Calculated properties

Na(H2S)(SeH) (space group C2/m); r²SCAN+rVV10; hull distance 54 meV/atom; cohesion energy 2.71 eV atom⁻¹; crystal density 1.65 g cm⁻³
trigonal AlCrAsO<sub>6</sub> (space group P-31c, #163); r²SCAN+U; ρ × λ (worst axis) 65.8 ×10⁻¹⁶ Ω m²; degree of transport spin polarisation 100 %
orthorhombic V<sub>6</sub>CrGe (space group Amm2, #38); r2SCAN meta-GGA; absorption cross section per unit volume of a small sphere in water from 400 to 700 nm 10 μm²/μm³; absorption cross section per unit volume of a small sphere in water from 700 to 1350 nm 3.6 μm²/μm³
monoclinic MgPuN<sub>2</sub> (space group C2/m, #12); r2SCAN meta-GGA; electron effective mass m<sub>n</sub>* (density of states) 12 m0; electron effective density of states (Nc) at 300 K 1e+21 cm⁻³; energy of the next same-spin conduction band above the lowest conduction band 0.16 eV; hole mass 5.2 m0; hole density-of-states effective mass 6.9 m0; hole effective density of states (Nv) at 300 K 4.6e+20 cm⁻³
Tl-1212 TlBa<sub>2</sub>YCu<sub>2</sub>O<sub>7</sub>; r2SCAN meta-GGA; electron eff. mass (ab plane) 0.67 m0
monoclinic CeGd<sub>3</sub>N<sub>4</sub> (space group P2/c, #13); r2SCAN meta-GGA; formation energy per atom -1.8 eV atom⁻¹
NaCe5S8 (space group I-4); HSE06 hybrid DFT; computed energy gap 2.8 eV
BaSrInSn (space group Amm2); r2SCAN meta-GGA; Ba 5p orbital occupancy per atom 6.0; normalized first moment of the occupied Ba 5p projected density of states about E<sub>F</sub> -13.92 eV; In 5s orbital occupancy per atom 1.5; normalized first moment of the occupied In 5s projected density of states about E<sub>F</sub> -5.06 eV; In 5p orbital occupancy per atom 2.8; normalized first moment of the occupied In 5p projected density of states about E<sub>F</sub> -1.38 eV
orthorhombic ThNi (space group Pnma, #62); r2SCAN meta-GGA; average volume per atom 21 Å³/atom; vs observed: volume 21.84 Å³/atom (diffraction)
monoclinic Ca<sub>2</sub>Ir<sub>2</sub>In (space group C2/c, #15); r2SCAN meta-GGA; DOS(E<sub>F</sub>) (with SOC) 0.66 per eV per atom
orthorhombic SrGa<sub>2</sub>Al (space group Pnma, #62); r2SCAN meta-GGA; ρ × λ (worst axis) 85.3 ×10⁻¹⁶ Ω m²
hexagonal LaNi<sub>3</sub>Pd<sub>2</sub> (space group P6/mmm, #191); r2SCAN meta-GGA; spectral width of the indefinite-permittivity range 0.00 eV; ⟨ε<sub>2</sub>^inter⟩ (800–2500 nm) 34
monoclinic Ca<sub>2</sub>GaGe<sub>3</sub> (space group Cm, #8); r2SCAN meta-GGA; Drude plasma energy ħΩ_p 3.95 eV; root-mean-square Fermi velocity 6.29 ×10⁵ m/s; ρ<sub>0</sub> × λ 21.3 ×10⁻¹⁶ Ω m²; lowest Drude plasma frequency 3.55 eV; largest principal value of ω<sub>p</sub> 4.40 eV; ρλ product along the best axis 18.0 ×10⁻¹⁶ Ω m²
monoclinic Au<sub>4</sub>InGaBi<sub>2</sub> (space group P2/m, #10); r2SCAN meta-GGA; colour parameter L* 89; a* value 4; b* coordinate in CIELAB colour space 1; CIELAB chroma C* 4
tetragonal La<sub>2</sub>Au<sub>4</sub>Sn<sub>3</sub>Ge (space group P-4m2, #115); r2SCAN meta-GGA; DOS(E<sub>F</sub>) (with SOC) 0.37 per eV per atom
monoclinic HgAl<sub>4</sub>O<sub>7</sub> (space group C2/c, #15); r²SCAN shifted to the HSE06 gap; direct optical absorption onset E<sub>onset</sub> at 1 μm⁻¹ 4.38 eV; computed offset of the absorption onset above the band gap 0.49 eV; direct optical absorption onset E<sub>onset</sub> at 10 μm⁻¹ 5.39 eV; α<sub>direct</sub> at λ = 589 nm 0.00 per μm; limiting efficiency of a 0.5-micrometre-thick solar cell based on the direct absorption spectrum 0.0 %
triclinic K<sub>2</sub>CuCr<sub>2</sub>O<sub>8</sub>·2H<sub>2</sub>O (space group P-1, #2); r²SCAN+U; formation energy per atom -1.6 eV atom⁻¹
YTaO4 (space group P21/c); r2SCAN meta-GGA; cohesive energy including spin-orbit coupling 7.37 eV atom⁻¹
orthorhombic La<sub>2</sub>Pt<sub>3</sub>Sb (space group Fmmm, #69); r2SCAN meta-GGA; Bader partial charge averaged over La sites 1.71 e; Bader partial charge averaged over Pt sites -1.02 e; Bader partial charge averaged over Sb sites -0.36 e
SrCaIrGa (space group R3m); r²SCAN+rVV10; Drude plasma energy ħΩ_p 3.46 eV; root-mean-square Fermi velocity 4.73 ×10⁵ m/s; ρ<sub>0</sub> × λ 20.8 ×10⁻¹⁶ Ω m²; lowest Drude plasma frequency 3.14 eV; largest principal value of ω<sub>p</sub> 3.61 eV; ρλ product along the best axis 20.1 ×10⁻¹⁶ Ω m²
rhombohedral Ca<sub>3</sub>Ni<sub>7</sub>Sn<sub>2</sub> (space group R-3m, #166); r2SCAN meta-GGA; D(E<sub>F</sub>) 0.51 per eV per atom
Rb2FeI4 (space group P21); r²SCAN+U+rVV10; elastic constant C<sub>44</sub> 5.9 GPa; elastic constant C<sub>55</sub> 7.3 GPa; elastic constant C<sub>66</sub> 2.8 GPa; elastic constant C<sub>15</sub> -5.4 GPa; elastic constant C<sub>25</sub> 0.2 GPa; elastic constant C<sub>35</sub> 3.7 GPa
monoclinic BiMgCoO<sub>5</sub> (space group P2<sub>1</sub>/c, #14); HSE06 hybrid DFT; computed energy gap 2.2 eV
Ag2CuSiS4 (space group I-4); r2SCAN meta-GGA; site-resolved magnetic moment (Cu) 0.24 Bohr magnetons; site-resolved magnetic moment (S) 0.08 Bohr magnetons
rhombohedral Au<sub>2</sub>SnAs (space group R-3m, #166); r2SCAN meta-GGA; average volume per atom 21 Å³/atom
orthorhombic Zr<sub>2</sub>PdC (space group Cmcm, #63); r2SCAN meta-GGA; absorption cross section per unit volume of a small sphere in water from 400 to 700 nm 15 μm²/μm³; absorption cross section per unit volume of a small sphere in water from 700 to 1350 nm 5.9 μm²/μm³
cubic InVF<sub>3</sub> (space group Pm-3m, #221); r²SCAN+U; formation energy per atom -2.5 eV atom⁻¹
monoclinic CoMnP<sub>4</sub>O<sub>12</sub> (space group C2/c, #15); r²SCAN+U; formation energy per atom -2.3 eV atom⁻¹
Ba4Ga3Si (space group Pmm2); r2SCAN meta-GGA; 5d-projected local density of states at the Fermi level per eV per barium atom 0.38; 4s-projected local density of states at the Fermi level per eV per gallium atom 0.015; 4p-projected local density of states at the Fermi level per eV per gallium atom 0.41; 3p-projected local density of states at the Fermi level per eV per silicon atom 0.13
triclinic Fr<sub>2</sub>KGdF<sub>6</sub> (space group P-1, #2); r2SCAN meta-GGA; site-resolved magnetic moment (Gd) 6.83 Bohr magnetons
monoclinic CsPbHgCl<sub>5</sub> (space group C2/c, #15); r²SCAN+rVV10; average volume per atom 34 Å³/atom
rhombohedral Li<sub>2</sub>Fe<sub>3</sub>VO<sub>8</sub> (space group R-3m, #166); HSE06 hybrid DFT; computed energy gap 2.3 eV